With HSE06+D3(BJ), we obtain for a neutral O vacancy (V$_{\mathrm{O}}$) (1-fold site) in C$_{2}$BiO$_{3}$ in #12 (calculated in a cell of 36 atoms) a calculated largest energy gap near the Fermi level of 2.896 eV and a calculated highest occupied to lowest unoccupied eigenvalue gap of 2.896 eV.
Calculations on a neutral Zn-on-Sc antisite (Zn$_{\mathrm{Sc}}$) in ZnSc$_{3}$Ca$_{3}$S$_{8}$ in #166 (calculated in a cell of 60 atoms) with r²SCAN (remark: doubtful) yield a density of electronic states g(E) within roughly 0.4 eV on either side of the Fermi level of 0.232 states/eV per atom.
With HSE, we obtain for a (0001)-oriented surface of La$_{2}$Se$_{3}$ in #167 (film thickness 6.5 Å) a calculated bandgap of 2.57 eV. In experiments on bulk La2Se3 (I-43d), the band gap is 2.3 eV.
Calculations on SiBiTe$_{3}$ in #148 with sX-LDA yield a calculated smallest direct gap of 1.066 eV. As measured, it has a band gap of 0.25 eV (infrared absorption edge).
Calculations on ordered Al$_{2}$Se$_{2.5}$S$_{0.5}$ in #8 with rVV10 yield a bulk modulus of 38 GPa.
With MS-B86bl, we obtain for a (100) film of TiWTa$_{2}$C$_{4}$ (approx. thickness 9 Å, V instead of the outermost Ti) a calculated bandgap of 0.00 eV.
Calculations on ordered PdGeSe$_{0.25}$S$_{0.75}$ in #1 with HSE yield a calculated bandgap of 0.32 eV.
With GW (G0W0@PBEsol), we obtain for a (110) film of MgF$_{2}$ (approx. thickness 10 Å, H instead of the outermost F) (remark: doubtful) a calculated smallest direct gap of 8.815 eV.